Calculated properties

We ran LDA on the (100) face of MgZn₂WN₄ in #121 (thickness t = 11.7 Å) and found that its electron affinity χ is 5.73 eV.
We ran HSE06 on GeBi2Te4 in R-3m and found that its calculated maximum bandgap in the neighbourhood of the Fermi energy is 1.023 eV and its calculated HOMO-LUMO energy gap ΔEHL is 1.023 eV. In experiments on it, the band gap is 0.2 eV.
We ran r2SCAN on the (100) surface of BaZnAl3 in I-4m2 (13.4 Å film) and found that its surface formation energy is 0.85 J m⁻².
We ran HSE06 on the neutral Ge vacancy (V_Ge) (5-fold site) in La₂Rh₄Ge₃Si in #115 (simulation box of 30 atoms) and found that its D(E) averaged from about 0.4 eV below to about 0.4 eV above EF is 0.412 states/eV per atom.
We ran r2SCAN on the (110) face of AuCu₂ in #139 (thickness t = 10.8 Å) and found that its D(E) averaged from about 0.2 eV below to about 0.2 eV above EF is 0.316 states/eV per atom.
When N substituting for B (next to 5 B and 1 C) in B13C2 in R-3m (1 in 52) is calculated with PBEsol, the D(E) averaged from about 0.4 eV below to about 0.4 eV above EF is 0.166 states/eV per atom.
We ran HSE06 on Ac2Cu2O2SeS in Imma and found that its calculated band gap is 2.60 eV.
When a neutral Ag vacancy in AgBiTe2 in R-3m (28-atom cell) is calculated with PBEsol, the calculated HOMO-LUMO energy gap ΔEHL is 0.000 eV.
When the neutral Sb vacancy (V_Sb) in Sc₄SnC₂Sb in #187 (32-atom host supercell, chemical potentials taken from the elemental phases) is calculated with PET-MAD-S 1.6 (machine-learned potential), the ΔEf is 1.53 eV.
When a substitutional Sb impurity at the P site (Sb_P) in Ga₄Al₂PAs₅ in #146 (on 1 of 4 sublattice sites) is calculated with r2SCAN+D3(BJ)-ATM+SOC (remark: doubtful: it includes the strain energy of another functional's geometry), the substitutional energy is 0.81 eV.
We ran PBEsol on CsScCdCl₆ in #149 and found that its cell volume per atom is 32.6 Å3/atom.
We ran PBEsol on K₂NaUCl₆ in #225 and found that its heat of formation is -1.76 eV/atom.
When the (010) face of Hf₂CoAu in #11 (thickness t = 4.2 Å) is calculated with r2SCAN, the mean nearest-neighbour distance is 2.471 Å, the slab thickness between the outermost nuclei is 2.483 Å and the shortest interatomic distance is 2.377 Å.
We ran r2SCAN on the neutral Al vacancy (V_Al) (site 2 of 2) in Hf₄Ti₂Al₃C₃ in #15 (simulation box of 24 atoms) and found that its D(E) averaged from about 0.4 eV below to about 0.4 eV above EF is 0.441 states/eV per atom.
We ran PBEsol on the (001) surface of Ir2Co5 in C2/m (11.2 Å film) (remark: doubtful: two programs disagree under PBEsol) and found that its net spin moment is 1.01 μB/atom.
When the (100) face of Ru₂CoAl₃ in #129 (thickness t = 10.4 Å) is calculated with SevenNet-0 (machine-learned potential), the surface formation energy is 2.34 J m⁻².
When the (11-20) surface of Li6NCl3 in P-3m1 (7.2 Å film) is calculated with HSE06, the surface formation energy is 0.41 J m⁻².
We ran r2SCAN+rVV10 on neutral antisite Ni on the Mn sublattice (Ni_Mn) (14-fold site) in Mn₄Co₅Ni in #123 (40-atom host supercell, chemical potentials taken from the elemental phases) (remark: doubtful: it includes the strain energy of another functional's geometry) and found that its ΔEf is 0.57 eV.
We ran vdW-DF-cx on the neutral As vacancy (V_As) (site 8 of 8) in ordered In₀.₁₂₅Ga₀.₈₇₅As in #6 (32-atom host supercell, chemical potentials taken from the elemental phases) (remark: doubtful: it includes the strain energy of another functional's geometry) and found that its ΔEf is 2.94 eV.
When PtGe2 in P-1 is calculated with PBEsol, the D(E) averaged from about 0.4 eV below to about 0.4 eV above EF is 0.409 states/eV per atom.
When the (001) face of CaNi₄Si₂ in #136 (thickness t = 9.0 Å) is calculated with PBEsol, the surface formation energy is 2.07 J m⁻².
When a substitutional Cd impurity at the Nb site (Cd_Nb) in Nb₃Ir in #223 (on 1 of 24 sublattice sites) is calculated with r2SCAN, the cell parameter a is 5.151 Å, the doped-site bond distance d_avg, averaged over the 14 nearest neighbours is 3.009 Å and the per-atom volume change ΔV/V0 is 0.065 %.
When the (11-20) face of Zr₂TiVN₄ in #160 (thickness t = 7.7 Å) is calculated with PBEsol, the work function Φ is 3.11 eV.
When the (111) face of Ni₆Zn₂C in #225 (thickness t = 4.2 Å) is calculated with r2SCAN+rVV10, the work function Φ is 5.20 eV.
We ran r2SCAN+rVV10 on a neutral Te interstitial in MnTe2S6 in C2/m (27-atom cell) and found that its calculated HOMO-LUMO energy gap ΔEHL is 0.000 eV.
When In on a lattice site (In_Al) (site 1 of 4) in aluminium in #157 (on 1 of 54 sublattice sites) is calculated with HSE06, the substitutional energy is 0.77 eV.
When Zr8NO2 in P-3m1 is calculated with PBEsol, the D(E) averaged from about 0.4 eV below to about 0.4 eV above EF is 0.757 states/eV per atom, the G_Hill is 33.58 GPa, the Hill-averaged Young's modulus is 92.89 GPa, the single-crystal elastic constant C11 is 203.5 GPa, the single-crystal elastic constant C12 is 163.1 GPa and the single-crystal elastic constant C13 is 87.64 GPa.
We ran r2SCAN on W substituting for Ni in Ni2SiO4 in Fd-3m (25% W) and found that its calculated maximum bandgap in the neighbourhood of the Fermi energy is 0.480 eV and its calculated HOMO-LUMO energy gap ΔEHL is 0.000 eV.
We ran HSE03 on a substitutional Cd impurity at the Ti site (Cd_Ti) in titanium disilicide in #153 (on 1 of 9 sublattice sites) and found that its D(E) averaged from about 0.4 eV below to about 0.4 eV above EF is 0.302 states/eV per atom.
We ran HSE06 on TiNb2TaCo4Si4 in Pmm2 and found that its heat of formation is -0.13 eV/atom.
We ran HSE06 on the (100) face of ordered In₀.₅Al₀.₅Se in #2 (thickness t = 4.9 Å) and found that its calculated minimum direct energy gap is 2.027 eV.
When the (001) face of Ir₆CoGa₅ in #71 (thickness t = 6.4 Å) is calculated with LDA (remark: doubtful), the D(E) averaged from about 0.2 eV below to about 0.2 eV above EF is 1.012 states/eV per atom and the highest spin magnetic moment among all atomic sites is 0.587 μ_B.